[GGA-PBEsol] Pd3AuZn4 (space group P4/mmm): ΔH_f = -0.48 eV/atom
[DFT-LDA] CdSiF6 (space group R-3): ⟨ε_∞⟩ = 2.261, orientationally averaged refractive index in the long-wavelength limit = 1.504, Δn (n_e − n_o) = 0.011
[HSE06 hybrid DFT] c-Zr3N4 (space group I-43d), +1% biaxial strain in the (110) plane (remark: without LO-TO splitting): highest phonon wavenumber at q = 0 (without LO–TO splitting) = 684 cm⁻¹
[r2SCAN meta-GGA] RbSnSb (space group P3m1): computed smallest direct gap = 0.428 eV
[HSE06 hybrid DFT] Li2TlPO4 (space group I-42m), ε_[100] = -0.5%, uniaxial: unit cell dimension c = 7.282 angstrom, ρ = 5.147 g/cc, mean NN distance = 1.835 angstrom, distance from oxygen to the closest atom in its first coordination shell = 1.549 angstrom, longest O–neighbour distance in the first coordination sphere = 1.549 angstrom, average strain perpendicular to the loading direction = 0.226 %
[HSE06 hybrid DFT] ZnTl2 (space group I4/mcm): minimum optical phonon frequency ω_min at the Γ point (imaginary modes negative) = 36.43 cm⁻¹
[rSCAN] Cr3Si-type V3Ge: mean atomic volume = 13.3 Å3/atom [observed: volume = 13.61 Å³/atom (diffraction)]
[DFT-LDA] Pd2Si3 (space group P63/mmc): D(E) averaged from about 0.2 eV below to about 0.2 eV above E_F = 0.268 states/eV per atom
[HSE06 hybrid DFT] TaAlF6 (space group Fm-3m) (remark: doubtful): average Al-site bond length (6 nearest neighbors) = 2.675 angstrom
[HSE06 hybrid DFT] Au2Si (space group Cmcm): D(E) averaged from about 0.2 eV below to about 0.2 eV above E_F = 0.163 states/eV per atom, energy relative to the Fm-3m phase = -17.14 meV per atom
[TM] Ba2CaSiO5 (space group P-42m): ΔH_f = -2.92 eV/atom
[AK13] CdInGaSe2Te2 (space group C2): ⟨ε_∞⟩ = 6.370, orientationally averaged refractive index in the long-wavelength limit = 2.524
[rVV10] bcc sulfur hexafluoride, at 8 gigapascals: minimum optical phonon frequency ω_min at the Γ point (imaginary modes negative) = -110.7 cm⁻¹
[GGA-PBEsol] MgPt2In (space group I4/mmm): bulk modulus = 158 GPa
[rVV10] Ti3S3Se2Te (space group P3m1): mean atomic volume = 22.1 Å3/atom
[r2SCAN+D3(BJ)-ATM] B6AsP3Sb2 (space group P1) (remark: doubtful: it includes the strain energy of another functional's geometry): ΔH_f = -0.09 eV/atom